At the PET-OMAD-S (machine-learned potential) level, a (100)-oriented AgCu2Cl3 surface (I-4m2) (3.8 Å thick film) shows a surface formation energy of 0.11 J/m^2.
According to SevenNet-l3i5 (machine-learned potential), Al5InAs4Sb2 (C222) has a longitudinal wave velocity of the polycrystalline aggregate of 4.715 km s⁻¹, a v_t (polycrystal) of 2.447 km s⁻¹ and a Debye temperature Θ_D from the average sound velocity of 272.0 K.
According to GGA-PBE, a (100)-oriented TaRe surface (Cmmm) (11.0 Å thick film) has a work function of 3.98 eV.
At the LDA level, a (100)-oriented Cr3Fe2 surface (C2/m) (5.7 Å thick film) shows a work function of 4.69 eV.
At the WC level, a (100) film of TiGeSb (about 7 Å thick, with Bi for the outermost Sb) shows a density of states N(E) averaged over approximately E_F ± 0.2 eV of 0.790 states/eV per atom.
At the MACE-MPA-0 (machine-learned potential) level, AuSb2 (Pa-3) shows a mean atomic volume of 26.0 Å^3/atom. Experimentally, AuSb2 (Pa-3) has a volume of 24.60 Å³/atom (diffraction).
At the r²SCAN+D3(BJ)-ATM level, Mg2Zn2SnSiO8 (Imm2) shows a highest Γ-point phonon frequency of the simulation cell of 798.2 cm-1 and a ΔE_mix vs. F-43m Mg4SnSiO8 and F-43m Zn4SnSiO8 of -3.081 meV/atom.
According to r²SCAN+D3(BJ)-ATM, a Ga atom occupying a Ge lattice site (next to 6 Ag and 3 Sc) in ScAgGe (P31m) (1 in every 18 substituted) has a density of states N(E) averaged over approximately E_F ± 0.4 eV of 0.224 states/eV per atom.
At the PET-OMAD-S (machine-learned potential) level, Be9MgGa2 (P-62m) shows a Hill shear modulus of 25.99 GPa, an isotropic Young's modulus in the Voigt–Reuss–Hill (VRH) scheme of 70.73 GPa and a highest Γ-point phonon frequency of the simulation cell of 573.7 cm-1.
At the LDA level, BaSi (Cmcm) shows a density of states N(E) averaged over approximately E_F ± 0.2 eV of 0.358 states/eV per atom.
At the MACE-MPA-0 (machine-learned potential) level, NaLaHfZrO6 (I-4) shows a formation energy from the elements of -3.35 eV atom⁻¹.
According to GGA-PBEsol, the (11-20) surface of BiSb (R3m) (6.7 Å film) has an E_vac − E_VBM of 4.55 eV.
At the SCAN level, corundum-type Ti2O3 (R-3c) (remark: doubtful) shows a density of states N(E) averaged over approximately E_F ± 0.4 eV of 0.408 states/eV per atom.
At the TPSS level, a neutral vacant Mn site in MnSe (R-3m) (28-atom simulation cell, Se-rich chemical potentials) (remark: doubtful: it includes the strain energy of another functional's geometry) shows a ΔE_f of 0.05 eV.
According to GGA-PBEsol, a (001)-oriented tetragonal LaNbO4 surface (11.5 Å thick film) has a surface formation energy of 0.73 J/m^2.
At the LDA level, a (010)-oriented Al2InGaTe3Se surface (Immm) (11.7 Å thick film) shows a work function of 4.48 eV.
At the HSE level, a (0001)-oriented beta-Si3N4 surface (5.9 Å thick film) shows a calculated minimum vertical band gap of 3.508 eV. Measurements on bulk Si3N4 (c (cubic), Fd-3m) find a band gap of 4.8 eV.
At the PBE+D3(BJ) level, GeSi2O6 (C2) shows a calculated largest spacing between adjacent energy levels near the Fermi level of 4.680 eV and a calculated E_gap (HOMO-LUMO) of 4.680 eV.
According to PET-OMat-S (machine-learned potential), a (001)-oriented Ba2MnO3 surface (C2/c) (19.0 Å thick film) (remark: not the ground state) has a surface formation energy of 0.61 J/m^2.
At the GGA-PBE level, a (100)-oriented tetragonal HfO2 surface (9.0 Å thick film) shows an average nearest-neighbor distance of 2.066 Å, a z_max − z_min of the slab's atomic positions of 7.359 Å and a minimum interatomic distance of 2.012 Å.
According to PET-OMAD-S (machine-learned potential), La2MgIn9 (P-3m1) has a formation energy from the elements of -0.33 eV atom⁻¹.
At the PBE+rVV10L level, the (001) surface of Li4RhH4 (I4/m) (6.1 Å film) (remark: doubtful: it includes the strain energy of another functional's geometry) shows a surface formation energy of 0.75 J/m^2.
At the GGA-PBEsol level, a Sc atom occupying a Zr lattice site in ZrMo2 (I41/amd) (-0.8% equibiaxial strain parallel to (001), Sc doping level 25%) (remark: doubtful: differences from other cells or methods may come from unequal k-meshes, smearings or other settings) shows a unit-cell edge length c of 7.597 Å, a mean dopant–neighbour distance over the 16 closest atoms of 3.148 Å and an atomic volume change ΔΩ/Ω_0 of -0.263 %.
At the PET-MAD-S 1.6+D3(BJ) (machine-learned potential) level, Al3GaPN3 (P63mc) shows a formation energy from the elements of -1.07 eV atom⁻¹.